Simulation summary

formula; space group; system; theory; remark; result; expt.
PbCrO3; R3c; -; r²SCAN+U+rVV10; -; E_form -1.75 eV per atom; -
ScCoInAl4; P4/mmm; -; r2SCAN; -; mean atomic volume 16.9 A^3/atom; -
LaReC2; Amm2; -; the learned potential PET-MAD, at its own relaxed structure and not DFT's; -; "V_atom (MLIP) 15.78 A^3/atom; energy of formation ΔE_f from a machine-learned interatomic potential 0.015 eV per atom; energy above competing phases from a machine-learned potential 269 meV/atom"; -
CeFe4Pd11; C2/m; -; r2SCAN; -; "density 10.56 g cm⁻³; decomposition energy ΔE_d (compound minus competing phases) 42 meV/atom; cohesive energy per atom 4.52 eV per atom; total DOS at the Fermi energy 0.50 per eV per atom"; -
Th2Pd2Sn; P4/mbm; -; PBEsol, at 300 K with vibrations; -; V(300 K) from PBEsol including phonons 23.42 A^3/atom; -
K2Cu3P2; R-3m; -; r2SCAN; -; total magnetic moment per atom 0.00 μ_B/atom; -
K2TlReO6; Fm-3m; -; HSE06; -; calculated E_g^dir 2.87 eV; -
MAX-phase Ti2GaC; -; compare: mixture; LDA against the same mixture; -; LDA energy relative to the mixture of competing phases -29 meV/atom; -
HfNiAs; Pnma; -; r2SCAN; -; compression modulus 179 GPa; -
Mn2FeSi; P4/nmm; -; r2SCAN; -; calculated energy band gap 0.00 eV; -
KPdF3; I4/mcm; -; HSE06; -; calculated energy band gap 3.67 eV; -
zabuyelite (Li2CO3); C2/c; -; DD-r²SCANH; -; calculated energy band gap 10.44 eV; optical gap 7.5 eV (roughly, between 7.1 and 7.6 eV by the onset's assumed shape, at 295 K, by reflection electron energy loss spectroscopy)
HgAl2Te4; I-4; -; HSE06; -; calculated energy band gap 1.85 eV; -
Al3CrO6; C2/m; -; r²SCAN+U; -; "maximum atomic magnetic moment μ_max 2.47 μB; saturation magnetization 0.00 T; min(E_non-FM) − E_FM -1 meV per magnetic atom"; -
Tm3SiN; Imma; -; r2SCAN; 4f levels left out; calculated energy band gap 0.00 eV; -
LiRhCl4; P2/c; -; r2SCAN; -; E_form -1.21 eV per atom; -